When RbScS$_2$ (R$\bar{3}$m) is calculated with PBEsol, the volume is 23 Å³/atom. Experiment gives it a volume of 23.98 Å³/atom (293 K, diffraction).
We ran PBEsol on B1 SrSe and found that its calculated band gap is 2.0 eV. As measured, it has a band gap of 3.81 eV (NaCl type, single crystal, 2 K, indirect, X conduction band to Γ valence band).